Calculated properties

* Ca$_2$AuC$_8$ (C2/m): r2SCAN bulk modulus B$_0$ 100 GPa
* Li3Zr2Ir4Te12 (P2/m): r²SCAN+D4 bulk modulus B$_0$ 36 GPa
* Zr$_{15}$WN$_{16}$ (Im$\bar{3}$m): r2SCAN bulk modulus B$_0$ 270 GPa
* MoCoAl (F$\bar{4}$3m): r2SCAN bulk modulus B$_0$ 193 GPa
* ZnAl$_3$SnP$_5$ (P1): r2SCAN bulk modulus B$_0$ 83 GPa
* Y$_2$O$_3$ (R$\bar{3}$c): PBEsol bulk modulus B$_0$ 147 GPa [measured: Y2O3 (Ia-3): bulk modulus = 149.5 GPa (single crystal, Brillouin scattering)]
* TaC (P6$_3$/mmc): PBEsol bulk modulus B$_0$ 315 GPa [measured: TaC (Fm-3m): bulk modulus = 330 GPa (298 K, isothermal)]
* RaSnO$_3$ (Pm$\bar{3}$m): r²SCAN+rVV10 bulk modulus B$_0$ 157 GPa
* Sc5Zr3N8 (R-3m): r²SCAN+rVV10 bulk modulus B$_0$ 235 GPa
* KTlBa5Nb8O26 (C2/m): r2SCAN bulk modulus B$_0$ 61 GPa
* LuBiAsCl$_3$ (P$\bar{3}$): r²SCAN+rVV10 bulk modulus B$_0$ 17 GPa
* Rb$_2$Pd$_2$S$_3$ (Fmmm): r²SCAN+rVV10 bulk modulus B$_0$ 31 GPa
* V$_7$O$_8$ (Cm): r²SCAN+U bulk modulus B$_0$ 163 GPa
* Nb$_4$CrSi$_3$ (I4/mcm): r2SCAN bulk modulus B$_0$ 187 GPa
* Ni$_6$Pd$_5$Ge$_6$ (Amm2): r2SCAN bulk modulus B$_0$ 162 GPa
* SrMo2O7 (R-3m): r2SCAN bulk modulus B$_0$ 35 GPa
* CsB$_4$C$_2$N$_3$ (C2/c): r2SCAN bulk modulus B$_0$ 86 GPa
* Ti$_2$Nb$_3$S$_4$ (C2/m): PBEsol bulk modulus B$_0$ 127 GPa
* Sc2HfC2Br (P63/mmc): r2SCAN bulk modulus B$_0$ 122 GPa
* MgZnAs$_2$ (Pca2$_1$): r2SCAN bulk modulus B$_0$ 59 GPa
* Sr$_2$Th$_3$Ge$_3$C (P6$_3$/mcm): r2SCAN bulk modulus B$_0$ 67 GPa
* TiO$_2$ (Imma): r²SCAN+U bulk modulus B$_0$ 137 GPa [measured: TiO2 (phase not stated): bulk modulus = 208 GPa]
* triclinic CrC₇O₅NHF₂ (P1̄): r²SCAN+rVV10 bulk modulus B$_0$ 13 GPa
* NiAs-type MgS (P6$_3$/mmc): r2SCAN bulk modulus B$_0$ 79 GPa [measured: MgS (Fm-3m): bulk modulus = 78.9 GPa]
* KHg$_4$InGa$_4$Se$_6$S$_6$ (P1): r2SCAN bulk modulus B$_0$ 30 GPa
* Ni$_2$PtGa$_3$ (Cmmm): PBEsol bulk modulus B$_0$ 152 GPa
* Sc$_2$Ge$_3$Br$_{12}$ (Pm): r²SCAN+rVV10 bulk modulus B$_0$ 16 GPa
* TiWPd$_6$ (P4/mmm): r2SCAN bulk modulus B$_0$ 219 GPa
* BaCuInS$_3$ (Pmn2$_1$): r²SCAN+rVV10 bulk modulus B$_0$ 43 GPa
* GeB$_2$O$_4$ (Pna2$_1$): r2SCAN bulk modulus B$_0$ 108 GPa
* La5Pt2Bi5 (P-3m1): r²SCAN+D4 bulk modulus B$_0$ 67 GPa
* La$_5$CoGa$_2$ (Pbam): r2SCAN bulk modulus B$_0$ 43 GPa